DFT results

DFT-r2SCAN predicts that CoF2 in Pa-3 (spins parallel) has a cell volume per atom of 10 Å³/atom. In the lab, CoF2 (P42/mnm) shows a volume of 11.69 Å³/atom (diffraction).